According to rev-vdW-DF2, niobium tungsten molybdenum sulfide (NbW2MoS8) in #156 (remark: doubtful) has a density of states within about 0.4 eV of the Fermi energy of 0.185 states/eV per atom. According to PBEsol, the Na-Ag-Ga compound NaAgGa8 in #12 (remark: doubtful) has an atomic volume of 19 Å^3/atom. At the r2SCAN level, Cs2Fe2Ta4O13 in C2/m shows a largest single-site spin moment (m_max) of 3.640 μ_B. According to PBEsol, CaZrTa2O8 in C2 (-0.5% biaxial strain in the (100) plane) has an atomic volume of 12 Å^3/atom. At the MACE-MPA-0 (machine-learned potential) level, lanthanum scandium tantalum oxide (LaScTa2O8) in #8 shows a lowest Γ-point phonon frequency excluding acoustic modes (imaginary reported as negative) of 64.29 cm⁻¹. Experimentally, Sr2CrO4 (I4/mmm) has a band gap of 0.3 eV (film, in-plane optical conductivity). At the r2SCAN+rVV10 level, alpha-Sr2CrO4 (at 6 gigapascals) shows a calculated band-gap energy of 0.0 eV. In the lab, ZrO2 (monoclinic, P21/c) shows a smallest direct gap of 5.3 eV (electron energy loss spectroscopy). At the GW (G0W0@LDA) level, fluorite zirconium dioxide shows a calculated minimum direct energy gap of 5.309 eV. According to PBEsol, vacancy-ordered double perovskite cesium tellurium chloride has a lowest Γ-point phonon frequency excluding acoustic modes (imaginary reported as negative) of 43.19 cm⁻¹.